| Crystal | Space group | Case | Theory | Atomic volume [Å^3/atom] | experiment |
|---|---|---|---|---|---|
| CdHg2Zn2Se5 | R3m, #160 | - | SevenNet-l3i5 (machine-learned potential) | 28 | - |
| CeIr3 | R-3m, #166 | -0.8% uniaxial strain along [11-20] | PET-OMat-S (machine-learned potential) | 18 | unstrained CeIr3 (R-3m): volume 17.65 Å³/atom (diffraction) |